## tetragonal Rh4PdCu4Zn7Ge2 in P4/mmm
DFT-r2SCAN results
K_0: 162 GPa

## tetragonal VO2 in I4/m
DFT-r2SCAN results
K_0: 147 GPa
observed: VO2 (monoclinic M1, P21/c): bulk modulus 194 GPa (single crystal, 300 K, single-crystal XRD equation of state)

## trigonal Ti17Ta3PtAu11C16 in P-3m1
DFT-r2SCAN results
K_0: 203 GPa

## trigonal GdAl35N36 in P3m1
DFT-r2SCAN results
K_0: 205 GPa

## orthorhombic RbPrF4 in Pnma
r2SCAN+rVV10 results
K_0: 67 GPa

## rhombohedral Co3CuSi4 in R3
DFT-r2SCAN results
K_0: 221 GPa

## Cu3HfTa3O12 in R-3
DFT-r2SCAN results
K_0: 153 GPa

## orthorhombic perovskite CdSnO3
DFT-r2SCAN results
K_0: 186 GPa
observed: CdSnO3 (phase not stated): bulk modulus 185 GPa

## tetragonal K2Zn13Te14 in P42/nmc
r2SCAN+rVV10 results
K_0: 46 GPa

## hexagonal Pd3Pt3Pb2Si in P-62m
DFT-r2SCAN results
K_0: 142 GPa

## tetragonal Tl2Cd5Te8 in I-4m2
r2SCAN+rVV10 results
K_0: 33 GPa

## triclinic NiCr3Ru4(BO3)8 in P1
DFT-r2SCAN results
K_0: 210 GPa

## tetragonal Sc4Mg3CdSb4Te4 in P4/mmm
r2SCAN+rVV10 results
K_0: 62 GPa

## tetragonal ScNiRh2B in P4/mmm
DFT-r2SCAN results
K_0: 203 GPa

## NiSi in Pmmn
DFT-r2SCAN results
K_0: 186 GPa
observed: bulk modulus 162 GPa (powder, 300 K, diamond anvil cell XRD to 44 GPa)

## hexagonal Ni3InC in P63/mmc
DFT-r2SCAN results
K_0: 159 GPa